Simulation summary

HfGeTe4 (Cmc2_1, No. 36) | PBE | V/N: 32 A^3/atom; vs experimental value: volume 29.03 Å³/atom (290 K, diffraction)
Th3NiSi (Pmc2_1, No. 26) | r²SCAN | V/N: 25 A^3/atom
BaLa2O4 (I-42d, No. 122) | r²SCAN+rVV10 | V/N: 16 A^3/atom
NaLi2TaTe4 (P-42m, No. 111) | r²SCAN | V/N: 42 A^3/atom
Na2Zn6O7 (C2/m) | r²SCAN | V/N: 12 A^3/atom
Sr4FeO5 (C2, No. 5) | r²SCAN+rVV10 | V/N: 16 A^3/atom
Ti6PdSb2 (P-62m, No. 189) | r²SCAN | V/N: 18 A^3/atom
LiMgP (P4/nmm) | LAK | V/N: 19 A^3/atom